Computed values

## trigonal LaCaNaCl6 (space group P312, #149)
r2SCAN+rVV10 results
directional harmonic mean hole mass ⟨1/mh*⟩⁻¹: 1.701 m_0

## trigonal NiLiO6Cl (space group P312, #149), (11-20) plane strained biaxially by +1%
DFT-PBE results
directional harmonic mean hole mass ⟨1/mh*⟩⁻¹: 4.211 m_0
strain energy Es: 0.677 meV/atom
mean in-plane stress σ∥ (positive = tensile): 1.567 GPa

## rhombohedral lanthanum scandate (LaScO3) (space group R-3c, #167)
DFT (r2SCAN) results
directional harmonic mean hole mass ⟨1/mh*⟩⁻¹: 0.865 m_0

## rhombohedral Pt2CsSe3 (space group R-3m, #166), (0001) plane strained biaxially by +0.5%
DFT-PBE results
directional harmonic mean hole mass ⟨1/mh*⟩⁻¹: 1.047 m_0

## monoclinic Al6GaInN8 (space group Pm, #6)
DFT (LDA) results
directional harmonic mean hole mass ⟨1/mh*⟩⁻¹: 0.880 m_0

## trigonal Zn3MgO4 (space group P3m1, #156), (0001) plane strained biaxially by +3%
PBE+D4 results
directional harmonic mean hole mass ⟨1/mh*⟩⁻¹: 0.828 m_0

## monoclinic zirconium titanate (ZrTiO4) (space group Cm, #8), (001) plane strained biaxially by +1%
DFT-PBEsol results
directional harmonic mean hole mass ⟨1/mh*⟩⁻¹: 1.599 m_0
strain energy Es: 1.634 meV/atom
mean in-plane stress σ∥ (positive = tensile): 2.249 GPa

## alpha-magnesium hydride (space group P4_2/mnm, #136), 16 GPa
PBE+D4 results
directional harmonic mean hole mass ⟨1/mh*⟩⁻¹: 0.896 m_0

## trigonal InGa5N6 (space group P3m1, #156), (0001) plane strained biaxially by -1%
DFT (r2SCAN) results
directional harmonic mean hole mass ⟨1/mh*⟩⁻¹: 0.606 m_0
strain energy Es: 3.077 meV/atom
mean in-plane stress σ∥ (positive = tensile): -4.136 GPa

## hexagonal tungsten disulphide (WS2) (space group P6_3/mmc, #194), ε = +2.4% along [11-20], all other strain components zero
PBE+D3(BJ) results
directional harmonic mean hole mass ⟨1/mh*⟩⁻¹: 0.600 m_0
strain energy Es: 7.146 meV/atom
uniaxial stress (tension positive): 5.546 GPa
experiment: WS2 (single layer, P63/mmc): hole mass 0.4 m_e (monolayer, film, 110 K, ARPES)

## BaPbTi2O6 (space group Amm2), -1.6% uniaxial strain along [001]
DFT-PBEsol results
remark: doubtful
directional harmonic mean hole mass ⟨1/mh*⟩⁻¹: 0.890 m_0

## monoclinic Ge8SSe4Te3 (space group Pm, #6)
rev-vdW-DF2 results
directional harmonic mean hole mass ⟨1/mh*⟩⁻¹: 0.318 m_0

## tetragonal TiZr2HfO8 (space group I-42m, #121), +1.5% uniaxial deformation along [110]
DFT-PBEsol results
directional harmonic mean hole mass ⟨1/mh*⟩⁻¹: 1.629 m_0
strain energy Es: -0.109 meV/atom
uniaxial stress (tension positive): 0.139 GPa

## monoclinic Al2GaYO6 (space group Pm, #6)
RPBE results
remark: doubtful
directional harmonic mean hole mass ⟨1/mh*⟩⁻¹: 2.250 m_0

## LiGaO2 (space group Pna21), -1.5% uniaxial strain along [010]
GLLB-SC results
directional harmonic mean hole mass ⟨1/mh*⟩⁻¹: 1.241 m_0

## tetragonal CuLiCl2 (space group P4/mmm, #123)
DFT-PBE results
remark: doubtful
directional harmonic mean hole mass ⟨1/mh*⟩⁻¹: 0.906 m_0